{"compound": "tungsten molybdenum sulfide WMo3S8", "space_group": "No. 25", "method": "PET-OMat-S+D3(BJ) (machine-learned potential)", "ΔH_f [eV per atom]": -1.00}
{"compound": "mercury cobalt oxide HgCoO2", "space_group": "No. 160", "method": "DFT-LDA", "remark": "not the ground state", "calculated bandgap energy [eV]": 0.00}
{"compound": "Ti2TaC2Si", "space_group": "No. 186", "system": "ε_biax = +0.75% in the (0001) plane", "method": "MACE-MPA-0 (machine-learned potential)", "average volume per atom [Å³/atom]": 12.3}
{"compound": "Hf3ZrS8", "space_group": "C2/m", "method": "PBE+D3(BJ)", "average volume per atom [Å³/atom]": 21.6}
{"compound": "scandium aluminum nitride ScAl2N3", "space_group": "No. 36", "method": "GGA-PBE", "calculated density [g/cm^3]": 3.321, "average nearest-neighbor distance [angstrom]": 1.935, "cell parameter a [angstrom]": 9.880, "b lattice parameter [angstrom]": 5.682, "unit-cell parameter c [angstrom]": 5.021, "mean distance between the scandium site and the 4 closest atoms [angstrom]": 2.127}
{"compound": "palladium ruthenium silicide PdRuSi", "space_group": "No. 38", "method": "PET-OMat-S (machine-learned potential)", "wavenumber of the lowest-lying optical phonon at the Brillouin zone centre (negative if imaginary) [1/cm]": 45.69}
{"compound": "Al4GeO8", "space_group": "No. 12", "method": "DFT-LDA", "harmonic mean of the directional hole effective masses [m_0]": 5.127}
{"compound": "lanthanum yttrium niobium oxide LaYNb2O8", "space_group": "No. 5", "method": "HSE06@PBE", "calculated lowest direct band-gap energy E_dir [eV]": 5.765}
{"compound": "barium magnesium selenide BaMgSe2", "space_group": "No. 166", "method": "GGA-PBE", "harmonic mean of the directional hole effective masses [m_0]": 0.341, "shear modulus (VRH average) [GPa]": 20.31, "E_VRH [GPa]": 52.97, "elastic modulus C11 [GPa]": 65.82, "elastic modulus C12 [GPa]": 35.67}
{"compound": "W3Ag", "space_group": "P2/m", "method": "r²SCAN", "density of states within about 0.2 eV of the Fermi energy [states/eV per atom]": 0.611}
{"compound": "Zn2GaAl3O8", "space_group": "Cm", "method": "SCAN", "CBM effective mass [m_0]": 0.33}
{"compound": "Fe2Pt3AuNi2 intermetallic", "space_group": "No. 25", "method": "GGA-PBEsol", "average volume per atom [Å³/atom]": 13.4}
{"compound": "rhombohedral GeTe", "method": "DFT-LDA", "wavenumber of the lowest-lying optical phonon at the Brillouin zone centre (negative if imaginary) [1/cm]": 84.97}
{"compound": "rocksalt MgS", "system": "ε_biax = +0.75% in the (111) plane", "method": "GGA-PBEsol", "remark": "without LO-TO splitting", "maximum zone-center phonon frequency (no LO-TO splitting) [1/cm]": 237, "observed": "unstrained MgS (Fm-3m): highest zone-centre phonon = 240 cm⁻¹ (infrared spectroscopy)"}
{"compound": "Sn2GeSiO8", "space_group": "No. 35", "method": "rigid-ion Morse (force field)", "shear modulus (VRH average) [GPa]": 136.5, "E_VRH [GPa]": 346.0, "isotropic Poisson ratio (VRH)": 0.267, "longitudinal wave velocity of the polycrystalline aggregate [km/s]": 8.306, "v_t (polycrystal) [km/s]": 4.681, "Debye temperature (elastic) [K]": 711.3}
{"compound": "orthorhombic CrVO4", "system": "-1.5% uniaxial deformation along [001], cell otherwise fixed", "method": "SCAN", "net magnetization [μ_B/atom]": 0.50}
{"compound": "MoAg intermetallic", "space_group": "No. 123", "system": "ε_biax = +2.4% in the (001) plane", "method": "GGA-PBEsol", "strain perpendicular to the (001) plane [%]": -2.607}
{"compound": "CdHgTe2", "space_group": "P3m1", "system": "+0.5% uniaxial strain along [11-20]", "method": "GGA-PBEsol", "remark": "without LO-TO splitting", "maximum zone-center phonon frequency (no LO-TO splitting) [1/cm]": 142}
{"compound": "ruthenium oxide RuO4", "space_group": "No. 15", "method": "r2SCAN+D3(BJ)", "d_min(O–first shell) [angstrom]": 1.688, "longest O–X distance (X = first-shell neighbor) [angstrom]": 1.689}
{"compound": "PdAg3Cu2Sn2", "space_group": "Pm", "method": "GGA-PBEsol", "average volume per atom [Å³/atom]": 16.3}
{"compound": "Al2S3", "space_group": "R-3c", "method": "DFT-LDA", "calculated bandgap energy [eV]": 2.35, "observed": "Al2S3 (wurtzite): band gap = 4.1 eV (298 K)"}
{"compound": "manganese sulfide MnS2", "space_group": "No. 205", "system": "in the MnSe2 lattice", "method": "HSE", "net magnetization [μ_B/atom]": 1.02}
{"compound": "hafnium tantalum silicide HfTa3Si4", "space_group": "No. 51", "system": "P = 6 GPa", "method": "LDA (VWN)", "density of states within about 0.4 eV of the Fermi energy [states/eV per atom]": 0.409}
{"compound": "fcc Rh", "method": "GGA-PBE", "calculated density [g/cm^3]": 12.15, "average nearest-neighbor distance [angstrom]": 2.710, "cell parameter a [angstrom]": 3.832, "mean distance between the rhodium site and the 12 closest atoms [angstrom]": 2.710, "observed": "density = 12.41 g/cm³ (wrought metal), a = 3.803 Å (fcc)"}
{"compound": "GeSiO4", "space_group": "No. 65", "system": "+3% uniaxial deformation along [010], cell otherwise fixed", "method": "GGA-PBE", "calculated lowest direct band-gap energy E_dir [eV]": 2.353}
{"compound": "BiInO3", "space_group": "C2/m", "method": "GGA-PBEsol", "mean distance between the bismuth site and the 6 closest atoms [angstrom]": 2.422}
{"compound": "indium aluminum antimonide In2AlSb3", "space_group": "No. 44", "method": "GGA-PBE", "average volume per atom [Å³/atom]": 34.5}
{"compound": "cubic BaCl2", "space_group": "No. 225", "system": "[001] axis strained uniaxially by +1.5%", "method": "PBE+D3(BJ)", "average volume per atom [Å³/atom]": 32.7, "observed": "unstrained BaCl2 (Fm-3m): volume = 32.95 Å³/atom (diffraction)"}
{"compound": "C", "space_group": "No. 227", "method": "GFN1-xTB (tight binding)", "shear modulus (VRH average) [GPa]": 508.3, "E_VRH [GPa]": 1156, "elastic modulus C11 [GPa]": 1068, "elastic modulus C12 [GPa]": 261.2, "elastic modulus C44 [GPa]": 593.3, "observed": "shear modulus = 532.23 GPa (cubic, 298 K), Young's modulus = 1000 GPa (diamond), C11 = 1076 GPa (diamond, 300 K), C12 = 125 GPa (diamond, single crystal, 298 K, adiabatic), C44 = 576 GPa (diamond, 300 K)"}
{"compound": "B2NAs", "space_group": "No. 115", "system": "+1% equibiaxial strain in (110), other strain components zero", "method": "r²SCAN", "wavenumber of the lowest-lying optical phonon at the Brillouin zone centre (negative if imaginary) [1/cm]": 321.4}
{"compound": "mercury zinc telluride Hg2ZnTe3", "space_group": "No. 5", "system": "ε_biax = +1% in the (100) plane", "method": "GGA-PBEsol", "longest Te–X distance (X = first-shell neighbor) [angstrom]": 3.107, "strain perpendicular to the (100) plane [%]": -0.834}
{"compound": "Si4GeSn3", "space_group": "P2", "system": "+1% uniaxial strain along [010]", "method": "GGA-PBEsol", "average volume per atom [Å³/atom]": 25.4}